Compound	Space group	System	Theory	Remark	Result	expt.
InGaZnO$_4$ (amorphous, low density, 4.75 g/cm³)	-	O atom (bonded to 2 Ga and 1 Zn at 1.82 to 2.10 Å), melt-quench model no. 8, without defects	r2SCAN with semicore states	such values missed their lab check; a learned potential made the glass	electric quadrupole coupling constant C_Q of the O-17 nucleus 4.95 MHz	-
ordered Sc$_{0.125}$Al$_{0.875}$N	Cm, no. 8	substitutional Ru impurity at the Sc site, ordered phase of the alloy	r2SCAN with HSE06 band edges	-	no-phonon line energy for hole trapping by the defect in charge state 0 3.22 eV; relaxation energy for hole capture in charge state 0 0.69 eV; average phonon energy for hole capture in charge state 0 79 meV; S (Huang–Rhys, lower bound) for h⁺ capture at q = 0 8.8; ΔE$_b$ (classical, nonradiative hole capture, q = 0) 2.32 eV; full width at half maximum of the emission band at room temperature for hole capture at charge 0 0.58 eV	-
MoP	P$\bar{6}$m2, no. 187	vacancy-mediated Co diffusion, substituting for Mo, as a complex with a vacant Mo site	PBEsol on r2SCAN geometries	the same calculation in r2SCAN missed its lab check	diffusion activation energy at constant vacancy concentration 3.80 eV	-
polar Pca2₁ phase of ZrO$_2$ with 6.25 cat.% Y and compensating vacancies on 1.56% of O sites	-	in-plane lattice fixed to the polar phase's (111) plane at 0% biaxial strain, most stable orientation of this phase, one Zr$_{30}$Y$_2$O$_{63}$ special quasirandom structure	DFT-r2SCAN	not checked against measurements	film energy relative to the polar orthorhombic phase (Pca2_1) film 0.0 meV per formula unit	-
amorphous phase of In-Ga-Zn-O with 2:1:1 cation stoichiometry	-	O vacancy (charge +1; the missing O was bonded to 4 In; nearest metals In at 1.9 Å, In at 2.3 Å, In at 2.5 Å, In at 2.7 Å and In at 3.6 Å)	DFT-HSE06	not checked against measurements; a learned potential made the glass	energy above the average of the two neighbouring charge states (positive values indicate a form that is never stable) 0.49 eV	-
N on O's site in amorphous In-Ga-Zn oxide (In:Ga:Zn = 1:2:1)	-	at an O site originally bonded to Ga at 1.86 Å, In at 2.06 Å, In at 2.16 Å	HISS	a learned potential made the glass; not checked against measurements, and a related check on crystals missed; one site in one model; may include the glass's own relaxation	(+1/-1) transition level below the conduction band 1.35 eV; (+1/-1) transition level above the valence band 2.28 eV	-
HCl* dissociation into Cl* and H* on CO-covered Rh(111) (CO coverage 7.9 nm⁻²)	-	surface cell area 1.01 nm²	rev-vdW-DF2	this method missed its lab check on clean surfaces' barriers	E$_{TS}$ − E$_{IS}$, with the adsorbed reactant as initial state 0.17 eV; transition-state energy relative to the separately adsorbed products 0.91 eV	-
single Ni dopant replacing a host atom 2.5 Å under the Cu(110) surface	-	-	BEEF-vdW on rescaled rev-vdW-DF2 geometries	the same calculation in rev-vdW-DF2 missed its lab check on pure metals	E$_{sub}$ (Ni replacing Cu, vs. solid Cu and FM solid Ni) 0.03 eV; energy of segregation from the corresponding site 3.7 Å deep to this site (negative if favorable) 0.07 eV	-
gas-phase reaction Hf(vinyl)(NMe2)3 → HfH(NMe2)3 + C2H2	-	-	ωB97M-V//PBE0-D3(BJ)	not checked against measurements	ΔH$_{rxn}$ at 298 K 179.3 kJ/mol; ΔG$_r$ at 298 K and 1 bar 140 kJ/mol; ΔG$_r$ at 500 K and 1 bar 111 kJ/mol; ΔG$_r$ at 700 K and 1 bar 81 kJ/mol	-
gas-phase dissociative ionization e⁻ + W(NtBu)2(NMe2) → W(NtBu)2 + NMe2⁺ + 2 e⁻	-	-	ωB97M-V//ωB97X-D3(BJ)	not checked against measurements; spin-contaminated; a ground state's spin is unsure; the ion is taken intact, though it has a lower isomer	reaction threshold energy from thermochemistry at 0 K 12.74 eV	-
WSi$_2$	I4/mmm, no. 139	isolated 0.68 nm thick (110) slab, thickness: 3 atomic layers, top-side adsorbate: ordered O at 5.6 atoms/nm², temperature: 300 K, transport direction: [1$\bar{1}$0]	RPBE on rescaled r2SCAN geometries	not checked against measurements	conductance per unit width in the ballistic limit 6.07 G₀/nm; ballistic conductance per unit area 0.683 ×10¹⁵ S/m²; (G$_{bal}$/A)/(G$_{bal}$/A)_bulk 5.14; bulk-normalized conductivity (CRTA, same τ as bulk) 2.54; ballistic conductance relative to the clean film along the same crystal direction 0.830	-
gas-phase reaction InMe2(NEt2) → InMe(NEt2) + Me	-	-	PBE0-D3(BJ)	-	interatomic distance from indium to the carbon atom of the leaving ligand in the reactant 2.150 Å; total Wiberg-Mayer bond order to the leaving ligand 0.86; relaxed force constant of the dissociating bond 193 N/m; sum of Bader atomic charges over the leaving ligand in the reactant -0.38 e; electronic dissociation energy to unrelaxed fragments 308 kJ/mol	-
monoclinic Hf$_{0.5}$Zr$_{0.5}$O$_2$, space group P21/c, with Al on 6.25% and Ta on 6.25% of cation sites	-	in-plane lattice fixed to the polar phase's (001) plane at -2% biaxial strain, most stable orientation of this phase, one Hf$_{14}$Zr$_{14}$Al$_2$Ta$_2$O$_{64}$ special quasirandom structure	DFT-r2SCAN	not checked against measurements	average low-frequency dielectric constant at constant strain 18.7; ε$_⊥$ at constant strain (long axis ∥ film normal, twofold axis in the film plane) 15.9; average high-frequency dielectric constant ε$_∞$ 4.72; minimum principal value of the static relative permittivity tensor at fixed strain 15.6; middle principal static relative permittivity at fixed strain 20.1; highest principal static relative permittivity at constant strain 20.4	-
Ca-doped tetragonal (P42/nmc) HfO$_2$ with Ca on 3.12% of cation sites and compensating vacancies on 1.56% of O sites	-	in-plane lattice fixed to the polar phase's (001) plane at -2% biaxial strain, most stable orientation of this phase, one Hf$_{31}$CaO$_{63}$ special quasirandom structure	DFT (LDA)	the same calculation in r2SCAN+rVV10 missed its lab check	average low-frequency dielectric constant at constant strain 40.6; static ε^S$_{33}$ in the film frame, with the fourfold axis in the film plane 56.0; minimum principal value of the static relative permittivity tensor at fixed strain 19.4; middle principal static relative permittivity at fixed strain 45.6; highest principal static relative permittivity at constant strain 56.8	-
the Σ87 (11 -7 2)[11-2] symmetric tilt grain boundary in bcc W	-	-	DFT-r2SCAN	-	minimum W-W internuclear distance 2.43 Å	-
Al$_2$O$_3$	-	recoil event initiated on the aluminum sublattice, corundum-type, single 88.7 eV recoil event in a cell of 190 atoms at 0 K, primary knock-on atom bonded to 6 O, launched ~3° off [10$\bar{1}$0] and 37° off the vector to a bonded neighbour, aimed to miss the Al atom 2.7 Å ahead by 0.6 Å	r2SCAN molecular dynamics	-	potential energy increase ΔU with respect to the ideal lattice after 3.13 fs 9.30 eV; potential energy increase ΔU with respect to the ideal lattice after 4.98 fs 20.65 eV; potential energy increase ΔU with respect to the ideal lattice after 7.53 fs 32.53 eV; potential energy increase ΔU with respect to the ideal lattice after 10.54 fs 40.55 eV; potential energy increase ΔU with respect to the ideal lattice after 16.41 fs 27.52 eV; potential energy increase ΔU with respect to the ideal lattice after 24.19 fs 47.58 eV	-
the first transition state in the aqueous cleavage of the Y-O bond of Y(OH)2(H2O)-OY(OH)2(H2O) (a cluster model of Y2O3) by HF with H3O⁺	-	3 further explicit waters, etchant at 1 mol/L, its parts already together, a path on which the metal first binds the new group; at this point: Y-F forms	ωB97M-V/SMD//B3LYP-D4	-	Wiberg bond order (WBO) of the yttrium–oxygen bond to the leaving group 0.50; charge of the central Y in Knizia's intrinsic atomic orbital scheme 1.49 e; q$_{IAO}$(leaving O) -0.83 e; Y-F WBO (bond being formed) 0.12	-
bare NiSi(010), in the setting Pnma, whose b is the shortest axis versus amorphous SiO2 with 4.1 OH per nm²	-	initial uptake of HfCl4 after the inhibitor butanethiol (100 Pa; a layer with a one-molecule gap in each cell wherever it stays), precursor at 10 Pa	transition-state theory on rev-vdW-DF2//r2SCAN+rVV10 (no better than guessing on published processes)	this method missed its lab check on sticking probabilities; first steps on ideal surfaces, not a film's selectivity; one patch of a glass that a learned potential made; the limits are for a further step that takes 1 s or no time; the slab has a lower form; this approach missed its lab check on selectivity; uptake on NiSi(010) is rough	lower bound of log10 of the NiSi(010)-to-SiO$_2$ uptake-rate ratio at 150 °C -10.9; lower bound of log10 of the NiSi(010)-to-SiO$_2$ uptake-rate ratio at 250 °C -11.7; lower bound of log10 of the NiSi(010)-to-SiO$_2$ uptake-rate ratio at 350 °C -11.9; upper limit of lg(R_NiSi(010)/R_SiO$_2$) at T = 150 °C 0.0; upper limit of lg(R_NiSi(010)/R_SiO$_2$) at T = 250 °C 0.1; upper limit of lg(R_NiSi(010)/R_SiO$_2$) at T = 350 °C 0.1	-
Ca/Ti co-substituted wurtzite AlN with cation-site fractions of 8.33% Ca and 8.33% Ti	-	(0001) film, ε$_{xx}$ = ε$_{yy}$ = 0%, single SQS cell (Al$_{40}$Ca$_4$Ti$_4$N$_{48}$)	DFT-PBEsol	not checked against measurements	ε$_⊥$^S (static, E ⊥ c) 9.60; c-axis static dielectric constant, strain-clamped 12.18	-
CH$_2$CH on Ni/Si-terminated NiSi(111)	-	-	rev-vdW-DF2	-	d$_{min}$(C–Si), adsorbate C to surface Si 1.93 Å; r(C–H) within the adsorbate 1.10 Å; r(C–C) within the adsorbate 1.55 Å	-
wurtzite Al$_{0.83}$Sc$_{0.17}$N doped with 16.7% Y on the cation sites	-	zero pressure, single Al$_{32}$Sc$_8$Y$_8$N$_{48}$ SQS realization, lowest switching path found with all atoms free to move independently, 48 f.u.	r2SCAN+rVV10	-	transition-state cell volume normalized per cation site 24.47 Å^3; c/a (TS) 1.552; calculated E$_g$ (at the transition state) 3.16 eV	-
Mo-doped Ir Σ5 (310)[001] symmetric tilt grain boundary (fcc)	-	one impurity atom per 0.94 nm²	DFT-PBEsol	only its sign in r2SCAN was checked against measurements	Rice-Wang strengthening energy per solute atom (positive = strengthening, negative = embrittling), solute in its most stable site on either fracture surface 0.03 eV	-
splitting of Ti(C$_2$H$_4$)(CH$_3$)Cl$_2$* into Ti(CH$_3$)Cl$_2$* and C$_2$H$_4$* on Al-terminated γ-TiAl(110)	-	-	harmonic transition-state theory on r2SCAN+rVV10//rev-vdW-DF2	the same calculation in rev-vdW-DF2 missed its lab check on barriers; the slab's lower magnetic state isn't used	decadic logarithm of the forward rate coefficient in s⁻¹ at 200 °C 5.8; decadic logarithm of the forward rate coefficient in s⁻¹ at 300 °C 7.1; decadic logarithm of the forward rate coefficient in s⁻¹ at 400 °C 8.0	-
gaseous BF(OH)2⁺	-	doublet, cation of: fluorodihydroxyborane	ωB97X-D3(BJ)	-	charge on the B atom from Hirshfeld population analysis (HPA) 0.52 e; charge on the F atom from Hirshfeld population analysis (HPA) -0.05 e; Hirshfeld charge on each OH ligand 0.27 e; net Hirshfeld spin population at the B site 0.01; net Hirshfeld spin population at the F site 0.00; spin population of each hydroxido ligand (Hirshfeld) 0.51	-
pristine p(2×2)-reconstructed Si(100) with buckled dimers	-	C atom (in C5H7O; bonded to 3 H and C; one of 2 alike) of reacted acetylacetone (enol) (split into C5H7O (on Si) and OH (on Si)), areal coverage of 0.85 per square nanometer	r2SCAN ΔSCF on r2SCAN+rVV10 geometries	not checked against measurements; other products may be lower; less sure, as electrons probably drifted into a level that the hole pulls down	C 1s CLS (zero at C attached to 3 H and C in gas-phase acacH, with a heavy-atom bond length of 1.49 Å) -1.04 eV; final-state (screening) part of the C 1s shift (relative to C bonded to 3 H and C in gaseous Hacac, 1.49 Å from its heavy neighbour) -2.09 eV	-
α-quartz SiO$_2$	P3$_2$21, no. 154	substitutional As impurity at the O site, total spin moment of 0 μB in the +1 charge state and 1 μB in the 0 charge state	HISS	the spin is unsure; a lower state was found; such values missed their lab check	emission linewidth at 0 K for electron capture by the +1 charge state 0.59 eV; full width at half maximum of the emission band at 0 K for hole capture at charge 0 0.54 eV	-
cleavage of the TaF$_3$Cl–F bond in gas-phase TaF$_4$Cl	-	-	ωB97M-V//ωB97X-D3(BJ)	not checked against measurements	0 K bond dissociation energy 5.84 eV	-
NiAs-type PtBi	-	-	DFT-r2SCAN	not checked against measurements	dimensionless electron–phonon coupling λ$_{el}$-ph 0.521; transport electron-phonon coupling constant λ$_{tr}$ along a 0.496; transport electron-phonon coupling strength λ$_{tr}$ for current along c 0.551; logarithmic mean phonon energy, ω$_{log}$ 7.85 meV	electron–phonon coupling constant 0.5264 (single crystal, by McMillan's formula, McMillan relation from measured Tc and calorimetric Debye temperature)
gas-phase reaction Hf(CH3)2Cp2 + SiH3NHSiH3 → Hf(N(SiH3)2)(CH3)Cp2 + CH4	-	second reactant: a molecular model of an imide bridge; surface modeled: silicon nitride	PBE0-D3(BJ)//ωB97X-D3(BJ)	not checked against measurements	Δ$_r$H(298 K) -122.2 kJ/mol	-
w-AlN	-	C–O defect pair (C$_{\mathrm{N}}$–O$_{\mathrm{N}}$), lowest formation energy configuration for each q	DFT-HSE06	the pair may not be bound; not checked against measurements	(+2/+1) double donor level above the valence band 0.21 eV; pressure coefficient of the energy separation from the VBM up to the (+2/+1) level -8 meV/GPa; pressure coefficient of the depth of the (+2/+1) charge transition level below the conduction band edge 52 meV/GPa	-
reaction Ru(cod)(CO)* → Ru(cod)* + CO* on Ru(0001)	-	cod: 1,5-cyclooctadiene	rev-vdW-DF2	this method puts whole depositions too far uphill	reaction energy with each species adsorbed separately 0.17 eV	-
BN	F-43m	F on N's site, neutral	DFT-PBEsol	from a small supercell, whose images affect the defect strongly; rough, as a distortion around the defect is nearly unstable	F–B stretching force constant for the nearest B atom -2.8 eV/Å²; F–B stretching force constant for the 2nd to 4th nearest B atoms -2.3 eV/Å²	-